Calculated properties

Crystal & Space group & System & Functional & Remark & Result & measured \\
\hline
LiSiBO4 & I-4 & - & AFQMC on cohesion (against r2SCAN) & - & correction by AFQMC to the cohesive energy 0.01 eV per atom & - \\
Nb-V-Mn compound Nb$_{3}$V$_{2}$Mn$_{7}$ & R3m, #160 & (10-11) surface plane & r2SCAN & - & surface energy 2.21 J/m2 & - \\
tungsten silicide (W$_{4}$Si$_{3}$) & P4/nmm, #129 & - & r2SCAN & - & density 13.61 g/cm³; energy above competing phases 8 meV/atom; cohesive energy 6.75 eV/atom; states at Fermi level 0.23 per eV per atom & - \\
copper iridium oxide (Cu$_{2}$IrO$_{4}$) & Imma, #74 & - & r2SCAN & - & volume 11.0 Å³/atom & - \\
Na-Cd-Bi compound NaCdBi & P4/nmm, #129 & - & r2SCAN+rVV10 & - & volume 28.4 Å³/atom & - \\
titanium osmium oxide (Ti$_{2}$OsO$_{6}$) & Pmn2$_{1}$, #31 & - & r2SCAN+U & - & shear modulus 108 GPa; Young's modulus 283 GPa & - \\
lithium platinum hydride (LiPt$_{2}$H$_{7}$) & I4/mmm, #139 & - & r2SCAN & - & theoretical band gap 0.00 eV & - \\
AgOF & P-1, #2 & - & DFT (HSE06) & - & band gap of the HSE06 run from which G0W0 starts 1.80 eV & - \\
sodium mercury zinc arsenide (Na$_{2}$HgZnAs$_{2}$) & P2$_{1}$/m, #11 & - & r2SCAN+rVV10 & - & net moment 0.00 μB/atom & - \\
zirconium nitride (ZrN) & P6$_{3}$/mmc, #194 & - & PBEsol & - & bulk modulus 245 GPa & ZrN (Fm-3m): bulk modulus 248 GPa \\
Pt$_{2}$SiAs & P2$_{1}$/m, #11 & - & r2SCAN & - & energy of formation -0.52 eV/atom & - \\
GdNbSiN$_{4}$ & Cmcm, #63 & - & r2SCAN & the magnetic order is undecided & largest atomic moment 6.93 μB; magnetisation 1.06 T; size of the spin polarisation at Fermi level 72 %; lead of parallel spins over the best other order 0.0 meV per magnetic atom & - \\
CaPtGa2O5 & C2/m & - & r2SCAN & - & energy of formation -1.92 eV/atom & - \\
scandium nickel phosphide (Sc$_{3}$Ni$_{20}$P$_{6}$) & Fm-3m, #225 & - & anisotropic Eliashberg theory in r2SCAN & - & superconducting temperature by anisotropic Eliashberg theory in r2SCAN 0.0 K & - \\
lanthanum fluoride (LaF$_{3}$) & P-3m1, #164 & - & a fit to the RPA's screening (on r2SCAN's bands) & - & inverse range of the screening 1.37 Å⁻¹ & - \\
iridium platinum phosphide (Ir$_{3}$Pt$_{2}$P$_{2}$) & Pmmm, #47 & - & r2SCAN+rVV10 & - & density 16.84 g/cm³; energy above competing phases 8 meV/atom; cohesive energy 6.42 eV/atom; states at Fermi level 0.34 per eV per atom & - \\